Calculated properties

When a Be substitutional on Fe in L12 Fe<sub>3</sub>Ga (space group Pm-3m) (16.7% Be) is calculated with DFT-PBEsol, the a-axis lattice constant is 3.552 Å, the ⟨d⟩ from the doped site to its 12 NNs is 2.512 Å and the volumetric strain based on volume per atom is -3.780 %.

When an Ag substitutional on Ge in L12 Fe<sub>3</sub>Ge (25% Ag) is calculated with DFT-PBEsol, the a-axis lattice constant is 3.617 Å, the ⟨d⟩ from the doped site to its 12 NNs is 2.584 Å and the volumetric strain based on volume per atom is 2.926 %.

We ran DFT-r2SCAN on a P substitutional on Si (next to 2 C) in tetragonal Si<sub>4</sub>C (space group I4<sub>1</sub>/amd) (1 in 40) and found that its a-axis lattice constant is 3.527 Å, its cell length c is 25.30 Å, its ⟨d⟩ from the doped site to its 2 NNs is 1.994 Å and its volumetric strain based on volume per atom is -0.191 %.

We ran DFT-r2SCAN on a Mg substitutional on Mn in θ-MnN (space group I4/mmm) (1 in 16) and found that its a-axis lattice constant is 2.971 Å, its cell length c is 4.164 Å, its ⟨d⟩ from the doped site to its 6 NNs is 2.160 Å and its volumetric strain based on volume per atom is -0.101 %.

We ran DFT-r2SCAN on rhombohedral Y<sub>6</sub>ZrO<sub>12</sub> (space group R-3) and found that its a-axis lattice constant is 9.885 Å and its cell length c is 9.297 Å.

We ran DFT-r2SCAN on an Ag substitutional on Na (site 1 of 2) in rhombohedral Na<sub>2</sub>PbCdCl<sub>6</sub> (space group R3) (1 in 8) and found that its a-axis lattice constant is 6.987 Å, its cell length c is 18.82 Å, its ⟨d⟩ from the doped site to its 6 NNs is 2.783 Å and its volumetric strain based on volume per atom is -0.297 %.

We ran DFT-r2SCAN on tetragonal Mo<sub>2</sub>CoNi (space group I4/mmm) and found that its a-axis lattice constant is 3.744 Å, its cell length c is 7.399 Å, its crystallographic density D<sub>x</sub> is 9.911 g/cc, its average nearest-neighbor distance is 2.632 Å and its minimum atomic pair distance r<sub>min</sub> is 2.632 Å.

We ran DFT-r2SCAN on a Se substitutional on O (next to 4 La) in La<sub>2</sub>Zr<sub>2</sub>O<sub>7</sub> pyrochlore (1 in 28) and found that its a-axis lattice constant is 11.00 Å, its ⟨d⟩ from the doped site to its 4 NNs is 2.711 Å and its volumetric strain based on volume per atom is 5.351 %.

When rhombohedral TiCoPtGa (space group R3m) is calculated with DFT-PBEsol, the a-axis lattice constant is 4.259 Å and the cell length c is 10.41 Å.

When monoclinic SnPtSe<sub>4</sub> (space group C2/m) is calculated with r2SCAN+D3(BJ), the a-axis lattice constant is 11.79 Å, the b-axis lattice constant is 3.774 Å and the cell length c is 6.506 Å.

When tetragonal Sr<sub>2</sub>Cu<sub>2</sub>ZnO<sub>2</sub>S<sub>2</sub> (space group I4/mmm) is calculated with DFT-r2SCAN, the a-axis lattice constant is 3.990 Å and the cell length c is 17.77 Å. Experimentally, it has a = 4.008, c = 17.72 Å (powder X-ray diffraction).

When Mg substituting for Na (site 2 of 2) in Na2CaSnBr6 (space group R3) (1 in 6) is calculated with DFT-r2SCAN, the a-axis lattice constant is 7.417 Å, the cell length c is 19.74 Å, the ⟨d⟩ from the doped site to its 6 NNs is 2.725 Å and the volumetric strain based on volume per atom is -1.413 %.

We ran DFT-r2SCAN on a Te substitutional on As in trigonal Ga<sub>6</sub>N<sub>2</sub>P<sub>3</sub>As (space group P3m1) (1 in 4) and found that its a-axis lattice constant is 3.694 Å, its cell length c is 18.12 Å, its ⟨d⟩ from the doped site to its 4 NNs is 2.587 Å and its volumetric strain based on volume per atom is 1.742 %.

When monoclinic Hf<sub>4</sub>RhPd<sub>3</sub> (space group Pm) is calculated with DFT-r2SCAN, the a-axis lattice constant is 5.407 Å, the b-axis lattice constant is 4.400 Å and the cell length c is 6.147 Å.

We ran DFT-r2SCAN on a Ge substitutional on Sn in tetragonal ScRuPtSn (space group I-4m2) (1 in 8) and found that its a-axis lattice constant is 4.298 Å, its cell length c is 7.180 Å, its ⟨d⟩ from the doped site to its 12 NNs is 2.834 Å and its volumetric strain based on volume per atom is -1.055 %.

When a Sn substitutional on Hf (site 3 of 5) in monoclinic Hf<sub>4</sub>InN (space group P2/m) (12.5% Sn) is calculated with DFT-r2SCAN, the a-axis lattice constant is 5.490 Å, the b-axis lattice constant is 3.255 Å, the cell length c is 12.81 Å, the ⟨d⟩ from the doped site to its 12 NNs is 3.197 Å and the volumetric strain based on volume per atom is 1.268 %.